NaCuHfSe3 (Pnma, orthorhombic), +3.6% [001] uniaxial strain
functional: PET-OMat-S (machine-learned potential)
V/N: 23.0 A^3/atom
measured: unstrained NaCuHfSe3 (Pnma): volume = 22.00 Å³/atom (diffraction)

NiPdGe2 (Pmn21), -4.5% biaxial strain in the (001) plane, other dimensions held
functional: r²SCAN+rVV10
computed VBM–CBM gap: 0.00 eV